First-principles data

1. Hf-Pt-Al-Ga compound Hf$_{4}$Pt$_{2}$AlGa [Pmmm], SL with (m, n) = (1, 1): MACE-MPA-0 (machine-learned potential) shear modulus (Hill average) 47.90 GPa, Young's modulus (Hill average) 129.0 GPa, Poisson's ratio (Hill average) 0.346, longitudinal speed of sound in a polycrystal 3.868 km/s, transverse speed of sound in a polycrystal 1.875 km/s, elastic Debye temperature 238.1 K
2. NaAgO (sodium silver oxide) [Pmmm], SL with (m, n) = (1, 1): MACE-MPA-0+D3(BJ) (machine-learned potential) shear modulus (Hill average) 33.22 GPa, Young's modulus (Hill average) 81.00 GPa, highest zone-centre vibration of the computed cell 532.6 cm⁻¹, Poisson's ratio (Hill average) 0.219, longitudinal speed of sound in a polycrystal 4.189 km/s, transverse speed of sound in a polycrystal 2.513 km/s
3. SrGaSi [Pmma], 1 + 1 superlattice: PET-OMat-S (machine-learned potential) shear modulus (Hill average) 33.83 GPa, Young's modulus (Hill average) 82.27 GPa, Poisson's ratio (Hill average) 0.216, longitudinal speed of sound in a polycrystal 4.685 km/s, transverse speed of sound in a polycrystal 2.820 km/s, elastic Debye temperature 321.3 K
4. SnCsBrCl$_{2}$ perovskite [P4/mmm]: DFT-PBEsol shear modulus (Hill average) 10.17 GPa, Young's modulus (Hill average) 26.89 GPa, elastic constant C11 58.42 GPa, elastic constant C12 10.41 GPa, elastic constant C13 8.20 GPa, elastic constant C33 55.85 GPa
5. Hf-Zn-Cd compound HfZnCd [Pma2], SL with (m, n) = (2, 2): PET-OMat-S (machine-learned potential) shear modulus (Hill average) 47.99 GPa, Young's modulus (Hill average) 124.0 GPa
6. Fe-Pd-Pt compound FePdPt$_{2}$ [P4/mmm]: EAM (force field) shear modulus (Hill average) 73.90 GPa, Young's modulus (Hill average) 202.5 GPa, elastic constant C11 319.7 GPa, elastic constant C12 226.3 GPa, elastic constant C13 230.0 GPa, elastic constant C33 331.0 GPa
7. Zn-Fe-Co compound ZnFeCo$_{2}$ [P4/mmm]: SevenNet-0 (machine-learned potential) shear modulus (Hill average) 57.42 GPa, Young's modulus (Hill average) 151.9 GPa, elastic constant C11 292.1 GPa, elastic constant C12 66.78 GPa, elastic constant C13 121.5 GPa, elastic constant C33 140.4 GPa
8. Mg$_{2}$RbAgF$_{6}$ (magnesium rubidium silver fluoride) [P4/mmm], SL with (m, n) = (1, 1): PET-MAD-S 1.6+D3(BJ) (machine-learned potential) shear modulus (Hill average) 46.13 GPa, Young's modulus (Hill average) 117.5 GPa, Poisson's ratio (Hill average) 0.274, longitudinal speed of sound in a polycrystal 5.585 km/s, transverse speed of sound in a polycrystal 3.117 km/s, elastic Debye temperature 445.8 K
9. BaSrZnMoO6 [F-43m], 1 + 1 superlattice: PET-OMAD-S+D3(BJ) (machine-learned potential) shear modulus (Hill average) 67.81 GPa, Young's modulus (Hill average) 177.1 GPa, highest zone-centre vibration of the computed cell 821.8 cm⁻¹, Poisson's ratio (Hill average) 0.306, longitudinal speed of sound in a polycrystal 6.155 km/s, transverse speed of sound in a polycrystal 3.254 km/s
10. cubic gallium arsenide: DFT-PBEsol shear modulus (Hill average) 43.23 GPa, Young's modulus (Hill average) 107.4 GPa, elastic constant C11 109.5 GPa, elastic constant C12 49.22 GPa, elastic constant C44 55.03 GPa, Poisson's ratio (Hill average) 0.242 [observed: shear modulus 46.6 GPa, Young's modulus 117 GPa, C11 119.04 GPa (zincblende, single crystal, 298 K, adiabatic), C12 53.8 GPa (zincblende, 300 K, recommended value), C44 59.9 GPa (zincblende, 300 K), Poisson's ratio 0.25]
11. NiCoGeSi [Pm]: PET-OMat-S (machine-learned potential) shear modulus (Hill average) 68.42 GPa, Young's modulus (Hill average) 179.8 GPa, highest zone-centre vibration of the computed cell 392.4 cm⁻¹, Poisson's ratio (Hill average) 0.314, longitudinal speed of sound in a polycrystal 5.941 km/s, transverse speed of sound in a polycrystal 3.096 km/s
12. SnHfGeSiO$_{8}$ [Cmm2], SL with (m, n) = (1, 1): MACE-MPA-0 (machine-learned potential) shear modulus (Hill average) 116.3 GPa, Young's modulus (Hill average) 295.3 GPa, highest zone-centre vibration of the computed cell 810.6 cm⁻¹, Poisson's ratio (Hill average) 0.270, longitudinal speed of sound in a polycrystal 7.338 km/s, transverse speed of sound in a polycrystal 4.121 km/s